Calculated properties

BaMg₂P₂ (No. 164), +1.2% equibiaxial strain in (101̄0); PBE (remark: without LO-TO splitting); highest phonon wavenumber at q = 0 (without LO–TO splitting) 292 cm-1
ordered AgSn₀.₅Si₀.₅ (No. 31); PET-MAD-S 1.6 (machine-learned potential) (remark: without LO-TO splitting); highest phonon wavenumber at q = 0 (without LO–TO splitting) 258 cm-1
CaMgS₂ (No. 166); GW (G0W0@PBE); calculated minimum vertical band gap 4.918 eV
Cd2SnZnO4 (Amm2), at 4 GPa; MACE-MPA-0+D3(BJ) (machine-learned potential); mean atomic volume 13.4 Å³ per atom
Cr3Fe3Ni2C2 (P-4m2), -1.6% uniaxial strain along [110]; PBEsol (remark: doubtful); mean transverse normal strain 0.470 %
TiS (No. 194), uniaxial [0001] strain of +1.6%; PET-OMat-S (machine-learned potential); mean atomic volume 14.9 Å³ per atom [lab value: unstrained TiS (P63/mmc): volume = 15.18 Å³/atom (diffraction)]
BaGa₂H₂ (No. 164); rev-vdW-DF2; DOS within ~0.2 eV of E_F 0.053 states/eV per atom
Ti₂V₂Si₃Ge (No. 25); PET-MAD-S 1.6 (machine-learned potential); polycrystalline shear modulus in the Voigt-Reuss-Hill approximation 67.43 GPa; isotropic Young's modulus in the Voigt–Reuss–Hill (VRH) scheme 172.4 GPa